SCAN predicts that a (11-20)-oriented surface of magnesium germanium nitride (space group P3m1, no. 156) (6.4 Å thick) (remark: doubtful: it includes the strain energy of another functional's geometry) has a surface energy of 1.3 J/m^2.
GGA-PBE predicts that the (11-20) surface of RbYS2 (space group R-3m) (8.2 Å film) has a surface energy of 0.5 J/m^2.
GGA-PBE gives a (11-20)-oriented surface of AgAu (space group P-6m2, no. 187) (4.4 Å thick) a calculated bandgap of 0.0 eV.
PET-OMat-S (machine-learned potential) gives ordered W0.5Mo0.5InAs (space group C2/m, no. 12) a bulk modulus B of 98 GPa.
GGA-PBE gives a (001)-oriented surface of AuHf2 (space group I4/mmm, no. 139) (11.7 Å thick) a work function φ of 4.0 eV.
MACE-MPA-0 (machine-learned potential) gives a (100)-oriented surface of CoMoSi (space group Pnma, no. 62) (9.1 Å thick) a surface energy of 3.2 J/m^2.
GGA-PBEsol predicts that the (0001) surface of β-Sn3N4 (space group P63/m) (8.6 Å film) has an ionization energy of 5.8 eV. Experimentally, Sn3N4 (Fd-3m) has an ionisation energy of 5.9 eV (film).
GGA-PBEsol predicts that a (001)-oriented surface of hafnium germanate (space group P2/c, no. 13) (4.9 Å thick) has an electron affinity (EA) of 3.2 eV.
HSE06 hybrid DFT predicts that a two-dimensional (2D) nanosheet of BiSbSe3 (space group R3m, no. 160) (layer count 3) has a calculated bandgap of 0.5 eV.
PET-MAD-S 1.6 (machine-learned potential) predicts that a (010)-oriented surface of LiSbSe2 (space group Cm, no. 8) (11.2 Å thick) has a surface energy of 0.1 J/m^2.
GGA-PBEsol predicts that a (001)-oriented surface of rock-salt nickel hydride (5.5 Å thick) (remark: doubtful) has an electronic DOS in a window of about ±0.2 eV centered on the Fermi energy of 0.590 states/eV per atom.
GGA-PBE gives a (010)-oriented surface of CKO2 (space group Pbam, no. 55) (5.5 Å thick) an avg. NN distance rNN of 1.611 Å, a distance between the top and bottom atomic planes of the slab of 3.970 Å and a minimum atomic pair distance r_min of 1.232 Å.
PBE+D4 gives zinc oxide a calculated widest DOS gap near the Fermi level EF of 0.710 eV and a calculated energy gap between occupied and unoccupied states of 0.710 eV. Measurements on it find a band gap of 3.37 eV (300 K).
PBE+D3(BJ) gives Cd_Ga in β-gallium(II) sulfide (space group P63/mmc, no. 194) (1-in-16 doping, with -2.25% equibiaxial strain parallel to (0001)) a ΔE_sub of 1.8 eV.
r2SCAN meta-GGA gives Ta_Ti in ordered Zr0.5Ti0.5Si (space group Pmn21, no. 31) (dopant: Ta, 25%) an electronic DOS in a window of about ±0.4 eV centered on the Fermi energy of 0.362 states/eV per atom.
GGA-PBEsol predicts that C_N in Ga2NP (space group P3m1, no. 156) (dopant: C, 25%) has an electronic DOS in a window of about ±0.4 eV centered on the Fermi energy of 0.113 states/eV per atom.
GGA-PBE gives the (10-10) surface of RbC8 (space group P6/mmm) (17.1 Å film) an electronic DOS in a window of about ±0.2 eV centered on the Fermi energy of 0.399 states/eV per atom.
WC gives neutral Vac_Si in CaF2-type cobalt disilicide (supercell of 24 atoms, under silicon-rich conditions) (remark: doubtful: it includes the strain energy of another functional's geometry) a defect formation enthalpy ΔHf of 2.8 eV.
rSCAN predicts that neutral Vac_Ta (site 1 of 3) in Al5Ta3 (space group P4/mmm, no. 123) (32-atom supercell) has an electronic DOS in a window of about ±0.4 eV centered on the Fermi energy of 0.458 states/eV per atom.
HSE06 hybrid DFT gives silica (space group P6222, no. 180) a calculated bandgap of 7.4 eV. In experiments on SiO2 (amorphous), the band gap is 8.9 eV (approximate).
DFT-LDA predicts that a (100)-oriented surface of ordered Ge0.75Si0.25 (space group P-4m2, no. 115) (H-terminated 9.9 Å slab) (remark: doubtful: it includes the strain energy of another functional's geometry) has an excess energy per unit surface area vs. the bulk and free H2 molecules of 0.149 J/m^2.
PBE+D3(BJ) predicts that Sb_Sn in S4SnV (space group P2/m, no. 10) (site fraction 1/4) (remark: not the ground state) has a ΔE_sub of 0.3 eV.
GGA-PBE predicts that a (010)-oriented surface of ordered Hf0.5Zr0.5Si (space group P21/m, no. 11) (7.6 Å thick) has a work function φ of 3.6 eV.
DFT-LDA predicts that GeInO7ScSi (space group P1, no. 1) (remark: doubtful: it includes the strain energy of another functional's geometry) has a formation energy of -2.7 eV atom⁻¹.
PBE+D3 gives Bi_Sn (next to 4 Sn) in ordered Sn0.5Ge0.25Si0.25 (space group P3m1, no. 156) (dopant: Bi, 25%) an electronic DOS in a window of about ±0.4 eV centered on the Fermi energy of 0.362 states/eV per atom.
DFT-LDA gives a (11-20)-oriented surface of L11 CuNi (5.0 Å thick) a work function φ of 4.9 eV.
GGA-PBEsol gives BaO6RuSrZr (space group F-43m, no. 216) a D_calc of 6.424 g cm⁻³, an avg. NN distance rNN of 2.163 Å, a cell length a of 8.096 Å, an average nearest-neighbor distance around Sr (CN = 12) of 2.863 Å and an average nearest-neighbor distance around Ba (CN = 12) of 2.863 Å.
GGA-PBEsol gives the (110) surface of TiPdSi2 (space group Pmc21) (8.8 Å film) a surface energy of 1.2 J/m^2.
GGA-PBEsol predicts that a (010)-oriented surface of tin dioxide (space group Pbca, no. 61) (9.7 Å thick) has a calculated Eg (direct) of 1.799 eV. Experiment gives SnO2 (P42/mnm) a band gap of 3.5 eV (n-type electrode).
HSE06 hybrid DFT gives a (001)-oriented surface of scheelite-type bismuth arsenate (5.8 Å thick) an electron affinity (EA) of 4.1 eV.
r2SCAN+rVV10 predicts that a two-dimensional (2D) nanosheet of ordered BiSbSe0.5Te2.5 (space group C2/m, no. 12) (1L nanosheet) has an ionization energy of 5.4 eV.
HSE06@PBE gives a (11-20)-oriented surface of ordered PbS0.5Se0.5 (space group R-3m, no. 166) (8.5 Å thick) an ionization energy of 5.0 eV.